{"compound": "LaYO3", "space_group": "P-6m2", "system": "+0.8% biaxial strain in the (0001) plane", "method": "hybrid DFT (HSE06)", "theoretical band gap [eV]": 3.2}
{"compound": "Cu6AlSn", "space_group": "P-6m2", "method": "DFT (LDA)", "density of states within about 0.2 eV of the Fermi level [states/eV per atom]": 0.313}
{"compound": "orthorhombic BaSi2", "system": "-1.5% biaxial strain in the (010) plane", "method": "DFT (PBEsol)", "mean electron effective mass [m_e]": 0.32}
{"compound": "MnGa2Al6", "space_group": "P-62m", "method": "PBEsol+DMFT", "largest lasting moment of a d shell in the paramagnet [μB]": 0.275, "largest instantaneous moment of a d shell [μB]": 1.845, "mass enhancement of the quasiparticles": 1.134}
{"compound": "LaOsSbO6", "space_group": "P312", "method": "optPBE-vdW", "shear modulus (Hill average) [GPa]": 49.64, "Young's modulus (Hill average) [GPa]": 131.7, "elastic constant C11 [GPa]": 222.2, "elastic constant C12 [GPa]": 116.5, "elastic constant C13 [GPa]": 89.53, "elastic constant C33 [GPa]": 143.5}
{"compound": "Zn4GaAlO7", "space_group": "P63/mmc", "method": "mBJ", "theoretical smallest direct gap [eV]": 2.723}
{"compound": "Cu3AuSn6", "space_group": "R-3m", "method": "PET-OMat-S (machine-learned potential)", "bulk modulus [GPa]": 67}
{"compound": "SrMgAg2In2", "space_group": "P-3m1", "system": "+0.5% biaxial strain in the (0001) plane", "method": "HSE12s", "volume [Å³/atom]": 26}
{"compound": "BaCuTeO6", "space_group": "P312", "method": "GAM", "volume [Å³/atom]": 15}
{"compound": "scheelite-type YVO4", "system": "at 3 GPa", "method": "CHGNet 0.3.0 (machine-learned potential)", "volume [Å³/atom]": 12, "observed": "YVO4 (I41/amd) at ambient pressure: volume 13.28 Å³/atom (diffraction)"}
{"compound": "B13P2", "space_group": "R-3m", "method": "DFT (LDA)", "formation energy [eV/atom]": 0.1, "observed": "formation enthalpy -167 kJ/mol, or -0.115 eV/atom (298 K)"}
{"compound": "Hf4WMn5", "space_group": "P4/mmm", "method": "DFT (PBEsol)", "density [g/cm³]": 13.24, "mean distance to the nearest neighbour [Å]": 2.652, "lattice constant a [Å]": 3.074, "lattice constant c [Å]": 15.56, "mean distance from the Hf site to its 8 nearest neighbours [Å]": 2.695}
{"compound": "TiMo3W2PtAl", "space_group": "Pm", "method": "DFT (r2SCAN)", "formation energy [eV/atom]": -0.2}
{"compound": "NbW2Mo4", "space_group": "C2/m", "system": "-0.8% uniaxial strain along [001]", "method": "DFT (r2SCAN)", "longest distance from Mo to its first shell of neighbours [Å]": 2.805, "mean transverse strain [%]": 0.254}
{"compound": "RhCu7", "space_group": "P2/m", "method": "vdW-DF-C09", "density of states within about 0.2 eV of the Fermi level [states/eV per atom]": 0.491}
{"compound": "C4H10Br2CuN10", "space_group": "P-1", "method": "rVV10", "remark": "doubtful", "mean electron effective mass [m_e]": 5.56}
{"compound": "KAt", "space_group": "Fm-3m", "method": "DFT (r2SCAN)", "theoretical band gap [eV]": 3.6}
{"compound": "AlGa3Sn4S4", "space_group": "Pm", "method": "rVV10", "volume [Å³/atom]": 26}
{"compound": "Ti4CoZn3", "space_group": "P4/mmm", "method": "PET-OMat-S (machine-learned potential)", "lowest optical phonon at the zone centre (negative if imaginary) [cm⁻¹]": 70.70}
{"compound": "SrCaPd2Al6", "space_group": "Amm2", "method": "r2SCAN+rVV10", "formation energy [eV/atom]": -0.6}
{"compound": "Li4Cl2IBr", "space_group": "I-4", "method": "DFT (r2SCAN)", "mean electron effective mass [m_e]": 0.48}
{"compound": "MnFe2Pt2Co", "space_group": "P4/mmm", "method": "DFT (r2SCAN)", "density of states within about 0.2 eV of the Fermi level [states/eV per atom]": 0.389, "spin polarisation near the Fermi level [%]": -36.51, "largest spin moment on one atom [μB]": 4.057}
{"compound": "Sc2Rh4ZnSn", "space_group": "R-3m", "method": "MS-B86bl", "remark": "doubtful: it includes the strain energy of another functional's geometry", "formation energy [eV/atom]": -0.9}
{"compound": "BeCdHg4Zn2Te8", "space_group": "Cm", "method": "DFT (r2SCAN)", "theoretical band gap [eV]": 0.4}